Simulation summary

Gd3YV4O16 [C222] was studied in DFT (r2SCAN), where its shear modulus equals 50 GPa and its Young's modulus equals 133 GPa.

ε-Mn$_{4}$N was studied in DFT (r2SCAN), where its width of the hyperbolic range of photon energy equals 0.00 eV, its chroma C* equals 6, its lightness L* equals 74.3, its redness a* equals -3, its yellowness b* equals 5 and its least plasma energy over polarisations equals 3.26 eV.

Within DFT (r2SCAN), the (100) surface of CaCu4P2 [P21/c] is found to have a surface energy of 1.03 J/m².

the Ho$_{2}$Pd$_{6}$Be (100) surface [Fm-3m] was studied in DFT (r2SCAN), where its surface energy equals 1.71 J/m².

černýite (Cu$_{2}$CdSnS$_{4}$) was studied in DFT (r2SCAN), where its density equals 4.77 g/cm³, its energy above competing phases equals 6 meV/atom and its cohesive energy equals 3.52 eV/atom. Experimentally, it has a density of 4.778 g/cm³ (stannite, 300 K, X-ray).

monoclinic Ga$_{2}$S$_{3}$ was studied in DFT (r2SCAN), where its theoretical least direct gap equals 2.33 eV. When it is measured, the band gap is 3.4 eV.

theta-Al$_{2}$O$_{3}$ was studied in DFT (r2SCAN) (remark: without LO-TO splitting), where its highest zone-center phonon frequency equals 843 cm⁻¹. When Al2O3 (corundum, R-3c) is measured, the highest zone-centre phonon is 751 cm⁻¹ (ceramic, Raman backscattering).

Within r2SCAN+rVV10, for the best-conducting or the mean polarisation, CaNiIn$_{2}$ [Cmcm] (remark: above a zero of ε1 at 2.00 eV that is too damped to count) is found to have an energy of the lowest plasmon for the best-conducting or the mean polarisation of 11.91 eV.

FeCrTeO6 [P42nm] was studied in hybrid DFT (HSE06), where its theoretical band gap equals 2.82 eV.

Within r2SCAN+rVV10, Li2Ca3Zn2P4 [C2/m] is found to have a shear modulus of 37 GPa and a Young's modulus of 90 GPa.

Within r2SCAN+rVV10, the Ba$_{3}$ThSe$_{7}$ (100) surface [Imm2] is found to have an ionization potential of 4.62 eV.

Within DFT (r2SCAN), BaLa$_{3}$Se$_{4}$ [P6$_{3}$/mmc] is found to have a phonon-limited resistivity at 300 K along the best direction in r2SCAN of 36.27 μΩ cm.

NiTiWO6 [P42nm] was studied in r2SCAN+U, where its theoretical band gap equals 2.36 eV.

Within hybrid DFT (HSE06), Li$_{2}$MnSnSe$_{4}$ [Pc] is found to have a theoretical band gap of 2.58 eV. Experimentally, Li2MnSnSe4 (orthorhombic) has a band gap of 2.03 eV.

huntite-type GdCr$_{3}$(BO$_{3}$)$_{4}$ was studied in DFT (r2SCAN), where its density equals 4.67 g/cm³, its energy above competing phases equals 7 meV/atom and its cohesive energy equals 6.38 eV/atom.

zinc blende CuBr was studied in r2SCAN+rVV10, where its shear modulus equals 11 GPa and its Young's modulus equals 30 GPa.

Within HSE06, with r2SCAN's spin-orbit correction, SbSe$_{2}$ [C2/m] is found to have a theoretical band gap in the photodiode of 1.11 eV.

Within r2SCAN+U, the MgNi$_{2}$F$_{6}$ (110) surface [P4$_{2}$/mnm] is found to have an ionization potential of 8.14 eV.

Within the bands' velocities (r2SCAN, with PBEsol's spin-orbit correction), Mg$_{3}$Ir$_{2}$In$_{2}$ [R-3m] is found to have a plasma energy in r2SCAN, with any correction for spin-orbit coupling of 4.61 eV.

Within AMSET (on r2SCAN's bands), ZnSnSbP [Cc] is found to have a mobility of electrons in the photodiode of 3641.6 cm²/(V s) and a mobility of holes in the photodiode of 935.1 cm²/(V s).

Within time-dependent r2SCAN, NpIrSn [Amm2] is found to have a main peak of electron energy loss by TDDFT of 16.4 eV.

Within phonons alone in r2SCAN, at 300 K, Sc3Rh4Cu [R-3m] is found to have a mean free path of electrons at 300 K in r2SCAN, with any correction for spin-orbit coupling of 15.6 nm and a phonon-limited resistivity at 300 K of 11.69 μΩ cm.

Within DFT (r2SCAN), CaPd$_{5}$Ge [P4/mmm] is found to have a density of 9.11 g/cm³, an energy above competing phases of 32 meV/atom, a cohesive energy of 4.32 eV/atom and a states at Fermi level of 0.24 per eV per atom.

TaRu$_{2}$ [I4/mmm] was studied in r2SCAN+rVV10, where its shear modulus equals 68 GPa and its Young's modulus equals 190 GPa.

Within TASK, CaCdSeS [P3m1] is found to have a theoretical excess of the least direct gap over the band gap in TASK of 0.00 eV.

RbCu$_{2}$TaTe$_{4}$ [Ama2] was studied in DFT (r2SCAN), where its formation energy equals -0.56 eV per atom.

Within phonons at Γ and the response to a field (r2SCAN+rVV10), Pb$_{3}$CdSe$_{4}$ [R-3m] (temperature: 600, bands: hse06, carriers: electrons, doping: 19) is found to have a static permittivity, as AMSET was given it of 101.8 and a polar phonon's effective energy of 19 meV.

Within r2SCAN+rVV10, the (103) surface of Ag2ZnSnS4 [I-42m] is found to have a surface energy of 0.61 J/m².

SrMg$_{2}$N$_{2}$ [P-3m1] was studied in DFT (r2SCAN), where its volume equals 14.3 Å³ per atom.

Ca$_{6}$ZrO$_{8}$ [Fm-3m] was studied in DFT (r2SCAN), where its net magnetic moment equals 0.00 μB per atom.

Within r2SCANh, Pb$_{4}$Zr$_{3}$TiO$_{12}$ [Pm] is found to have a formation energy of -2.67 eV per atom.

TlSn$_{2}$Se$_{3}$ [Immm] was studied in r2SCAN+rVV10, where its width of the clear window above the lowest plasmon equals 0.00 eV, its width of the hyperbolic range of photon energy equals 0.11 eV, its chroma C* equals 5, its lightness L* equals 78, its redness a* equals -3 and its yellowness b* equals -4.